First-principles data

VFeNiPt (P4/mmm) (1 + 1 superlattice) was studied in rSCAN (remark: doubtful), where its net magnetization equals 0.21 μ_B/atom. When Fe0.2Ni0.8 (alloy, Fm-3m) is measured, the saturation moment per atom is 1.06 μB (magnetization below 5 K). Ni4Fe (#87) was studied in GGA-PBEsol, where its net magnetization equals 1.01 μ_B/atom. In experiments on Ni0.75Pt0.25 (alloy), the saturation moment per atom is 0.44 μB. Within r2SCAN meta-GGA, Ni3Pt (#194) is found to have a net magnetization of 0.71 μ_B/atom. Ga2NdSb (#123) was studied in MS1 (remark: doubtful: the cells may be in different spin or electronic states, so their differences needn't come from the stated change), where its net magnetization equals 0.84 μ_B/atom. Within rVV10, FeCoPt6 (R-3m) (2 + 2 superlattice) is found to have a net magnetization of 0.88 μ_B/atom. Within BLYP, Ga2Al2WCrTi4 (#10) (2 + 2 superlattice) is found to have a net magnetization of 0.24 μ_B/atom. Ni6SnMn (#123) (1 + 1 superlattice) was studied in LDA (VWN), where its net magnetization equals 0.53 μ_B/atom. Within HSE06 hybrid DFT, ZrMnZn3Hg (R3m) is found to have a net magnetization of 0.32 μ_B/atom.